Computed values

BaIn2Te4 in #66; hybrid DFT (HSE06); calculated band gap: 1.73 eV
Zn16SnSi16Sb31 in C2; HSEsol; calculated band gap: 0.00 eV
PbZrO4 in #13; hybrid DFT (HSE06); calculated band gap: 3.29 eV
PbZn16Ti7O32 in #5, start: r²SCAN; GW (G0W0@r2SCAN); calculated band gap: 4.40 eV
Ba2MoO3F4 in Cc; DFT (r2SCAN); calculated band gap: 3.64 eV
K2MnF6 in #225; r2SCAN+U; calculated band gap: 4.13 eV
La4RuAg in #216; r2SCAN+rVV10; calculated band gap: 0.00 eV
LiMgAg3 in #123; DFT (r2SCAN); calculated band gap: 0.00 eV
Zr6PtPb2 in P-62m; r2SCAN+rVV10; calculated band gap: 0.00 eV
PdSO3 in P21/m; DD-r2SCANH with spin-orbit coupling; calculated band gap: 2.93 eV
MgBr2 in #164; hybrid DFT (HSE06); calculated band gap: 5.58 eV [experiment: band gap = 8.2 eV]
Li2SiOS2 in #36; DD-r2SCANH; calculated band gap: 5.88 eV
Be7Cd8SnSi16As32 in #82; r2SCANh; calculated band gap: 0.30 eV
VCd3Zn4Sn8Sb16 in #1; hybrid DFT (HSE06); calculated band gap: 0.27 eV
CaBe15Si16As32 in #82; r2SCANh; calculated band gap: 1.74 eV
HgGeS in P21/m; hybrid DFT (HSE06); calculated band gap: 1.14 eV
AgCuHgSnSe4 in #82; hybrid DFT (HSE06); calculated band gap: 0.27 eV
K2Sn2O3 in I213; DD-RSH-CAM with spin-orbit coupling; calculated band gap: 2.32 eV
Cd3Ga2Te6 in #5; hybrid DFT (HSE06); calculated band gap: 1.54 eV
Ra4CaHf5O15 in #166; hybrid DFT (HSE06); calculated band gap: 5.21 eV
Cu2CdO4 in I41/a; r2SCANh; calculated band gap: 1.43 eV
Sr3InAs3 in #64; hybrid DFT (HSE06); calculated band gap: 1.20 eV
Mn4Fe3Al in #71; DFT (r2SCAN); calculated band gap: 0.00 eV
PrVO4 in I41/amd; TASK (remark: 4f levels left out); calculated band gap: 3.93 eV [experiment: band gap = 3.06 eV (optical absorption)]
Y3Cu4Si4 in #71; DFT-PBEsol; calculated band gap: 0.00 eV
Ti2Sn3O10 in #35, start: r²SCAN; GW (G0W0@r2SCAN); calculated band gap: 3.88 eV
KAsO3 in #19; DD-r2SCANH with spin-orbit coupling; calculated band gap: 8.04 eV
ordered Hg0.25Cd0.75O in #221; hybrid DFT (HSE06); calculated band gap: 0.00 eV
Nb2C in P-3m1; r2SCAN+rVV10; calculated band gap: 0.00 eV [experiment: NbC0.5 (alloy, orthorhombic): band gap = 0 eV (a metal, no gap)]
Ca3Al2As4 in #15; hybrid DFT (HSE06); calculated band gap: 1.73 eV
wurtzite-stannite Cu2CdGeS4; DD-r2SCANH with spin-orbit coupling; calculated band gap: 1.73 eV [experiment: band gap = 2.05 eV (orthorhombic wurtzite-like, quoted from earlier experiment)]
Sc4Au3Al in R-3m; r2SCAN+rVV10; calculated band gap: 0.00 eV